[GGA-PBEsol] CdO4Zn3 (Amm2, No. 38), lattice fixed to that of MgZn3O4: computed energy gap = 0.31 eV; vs observed: CdO4Zn3 (alloy, P63mc): band gap 2.46 eV (film, near-band-edge luminescence)
[optB88-vdW] wolframite-type GaNbO4: computed energy gap = 3.13 eV
[GW (G₀W₀@HSE06)] AlAs3Ga3N (Pmm2, No. 25), lattice fixed to that of Ga3AlNP3: computed energy gap = 1.29 eV
[HSE06] Al2As3B (P3m1, No. 156), ε_[0001] = -1%, uniaxial: computed energy gap = 1.20 eV
[LDA] Al2PSb (Pmc21), at 6 GPa: computed energy gap = 0.76 eV
[HSE06] Ni4SeTe3 (R3m, No. 160): computed energy gap = 0.00 eV
[MS2] As4B2Ga3N (R3m, No. 160), lattice fixed to that of Ga3B2NP4: computed energy gap = 0.00 eV
[AM05] Au5Cu4 (I4/mmm, No. 139): computed energy gap = 0.00 eV